First-principles data

* Y₂MnFeO₆ [P4/mmm]: DFT-PBE electronic density of states near the Fermi level (within about 0.2 eV) 0.300 states/eV per atom, spin polarisation of the electronic states near the Fermi level -45.18 %, maximum spin magnetic moment on a single atom 3.006 μB
* WMoGeSi3 [Cm], +1% biaxial strain in the (001) plane: revPBE electronic density of states near the Fermi level (within about 0.2 eV) 0.112 states/eV per atom
* LaYNi₂S₆ [P4/mmm]: DFT (r2SCAN) electronic density of states near the Fermi level (within about 0.2 eV) 0.494 states/eV per atom
* Fe₃CoNi₃ [Imm2]: DFT-PBEsol electronic density of states near the Fermi level (within about 0.2 eV) 1.026 states/eV per atom, spin polarisation of the electronic states near the Fermi level -59.77 %, maximum spin magnetic moment on a single atom 2.526 μB
* AgCoAl [I4mm], +4.5% biaxial strain in the (001) plane, other dimensions held: revPBE electronic density of states near the Fermi level (within about 0.2 eV) 0.525 states/eV per atom
* cobalt monoselenide [P6₃/mmc], 4 GPa: vdW-DF-C09 electronic density of states near the Fermi level (within about 0.2 eV) 0.993 states/eV per atom, average vF 3.095 10⁵ m/s
* PdPtGeSi [Pm], biaxially strained by +1.5% in the (001) plane: DFT-PBEsol electronic density of states near the Fermi level (within about 0.2 eV) 0.244 states/eV per atom, strain energy per atom 4.374 meV atom⁻¹, average in-plane stress (σxx + σyy)/2 (tensile > 0) 3.200 GPa
* cubic zirconium monocarbide: DFT (r2SCAN) electronic density of states near the Fermi level (within about 0.2 eV) 0.133 states/eV per atom
* Pd₃Ni₃Zn₂N₂ [P4mm]: DFT (r2SCAN) electronic density of states near the Fermi level (within about 0.2 eV) 0.552 states/eV per atom
* manganese aluminium boride MAB phase, uniaxially strained by +0.5% along [100]: DFT-PBE electronic density of states near the Fermi level (within about 0.2 eV) 0.509 states/eV per atom, spin polarisation of the electronic states near the Fermi level 29.10 %, maximum spin magnetic moment on a single atom 0.405 μB, strain energy per atom 0.219 meV atom⁻¹, uniaxial stress (+ tensile, − compressive) 1.758 GPa; vs expt.: unstrained Mn2AlB2 (Cmmm): ordered moment = 0.71 μB (for Mn, 1.6 K, neutron powder diffraction)
* SnMoSSe₃ [P3m1]: DFT (LDA) electronic density of states near the Fermi level (within about 0.2 eV) 0.231 states/eV per atom
* rock-salt SiC [Fm-3m]: DFT-PBE electronic density of states near the Fermi level (within about 0.2 eV) 0.150 states/eV per atom, energy difference ΔE with respect to the R3m phase 742.6 meV atom⁻¹, average vF 4.850 10⁵ m/s
* B2 AuCd [Pm-3m], +0.5% biaxial strain in the (110) plane: WC electronic density of states near the Fermi level (within about 0.2 eV) 0.250 states/eV per atom, average vF 15.03 10⁵ m/s
* ScZrCo₂In [Cmmm], 5 GPa: DFT (LDA) electronic density of states near the Fermi level (within about 0.2 eV) 0.937 states/eV per atom
* NbNF [Pmn2₁]: TPSS electronic density of states near the Fermi level (within about 0.2 eV) 0.351 states/eV per atom
* AgCu₂In [F4̄3m]: DFT-PBEsol electronic density of states near the Fermi level (within about 0.2 eV) 0.268 states/eV per atom, average vF 12.81 10⁵ m/s, elastic stiffness c11 116.7 GPa, elastic stiffness c12 124.1 GPa, elastic stiffness c44 47.12 GPa
* Ti₂CN [Pmm2]: DFT-PBEsol electronic density of states near the Fermi level (within about 0.2 eV) 0.752 states/eV per atom, average vF 2.314 10⁵ m/s
* ScInGe [F4̄3m]: DFT (r2SCAN) electronic density of states near the Fermi level (within about 0.2 eV) 0.884 states/eV per atom, average vF 4.607 10⁵ m/s
* Al₂PBr [R3̄m], 1 GPa: DFT-PBE electronic density of states near the Fermi level (within about 0.2 eV) 0.431 states/eV per atom
* rutile vanadium(IV) oxide, uniaxially strained by +1% along [100]: DFT-PBEsol electronic density of states near the Fermi level (within about 0.2 eV) 0.506 states/eV per atom, spin polarisation of the electronic states near the Fermi level 82.40 %, maximum spin magnetic moment on a single atom 0.800 μB, strain energy per atom 0.435 meV atom⁻¹, uniaxial stress (+ tensile, − compressive) 1.484 GPa
* Ag₃Cu₃Sn₂ [Pmm2], biaxially strained by +2% in the (001) plane: DFT-PBEsol electronic density of states near the Fermi level (within about 0.2 eV) 0.262 states/eV per atom, average in-plane stress (σxx + σyy)/2 (tensile > 0) 2.124 GPa
* Ta₄WC₅ [R3̄m], biaxially strained by +1.5% in the (0001) plane: DFT-PBE electronic density of states near the Fermi level (within about 0.2 eV) 0.360 states/eV per atom, strain energy per atom 8.636 meV atom⁻¹, average in-plane stress (σxx + σyy)/2 (tensile > 0) 8.504 GPa
* niobium subcarbide [P3̄m1], uniaxially strained by +1.5% along [112̄0]: DFT-PBEsol electronic density of states near the Fermi level (within about 0.2 eV) 0.443 states/eV per atom
* ZrNbO4 [R-3m], -0.75% uniaxial strain along [11-20]: DFT-PBE electronic density of states near the Fermi level (within about 0.2 eV) 0.963 states/eV per atom, strain energy per atom 0.399 meV atom⁻¹, uniaxial stress (+ tensile, − compressive) -1.510 GPa
* ZrGa2-type TiAl₂, uniaxially strained by +0.75% along [001]: DFT-PBE electronic density of states near the Fermi level (within about 0.2 eV) 0.444 states/eV per atom, strain energy per atom 0.427 meV atom⁻¹, uniaxial stress (+ tensile, − compressive) 1.140 GPa
* Ti₂SiPb [P6̄m2], constrained to the Ti₂SiGe lattice: DFT (r2SCAN) electronic density of states near the Fermi level (within about 0.2 eV) 0.544 states/eV per atom, average vF 3.303 10⁵ m/s
* WHfCN [P4/mmm]: DFT-PBEsol electronic density of states near the Fermi level (within about 0.2 eV) 0.492 states/eV per atom, average vF 6.471 10⁵ m/s
* CsLa₂CAs [P4mm], constrained to the CsY₂CAs lattice: DFT-PBE electronic density of states near the Fermi level (within about 0.2 eV) 0.505 states/eV per atom
* Pb2CGe [P-4m2]: DFT-PBE electronic density of states near the Fermi level (within about 0.2 eV) 0.313 states/eV per atom
* elemental gallium-II [I4̄3d], uniaxially strained by +3% along [110]: DFT-PBEsol electronic density of states near the Fermi level (within about 0.2 eV) 0.437 states/eV per atom
* InGa₂AlSe₆ [R3], biaxially strained by +0.8% in the (0001) plane: DFT-PBEsol (remark: doubtful) electronic density of states near the Fermi level (within about 0.2 eV) 0.014 states/eV per atom
* FeCoPd [P3m1]: DFT (r2SCAN) electronic density of states near the Fermi level (within about 0.2 eV) 0.953 states/eV per atom, average vF 2.887 10⁵ m/s, spin polarisation of the electronic states near the Fermi level -73.08 %, maximum spin magnetic moment on a single atom 3.019 μB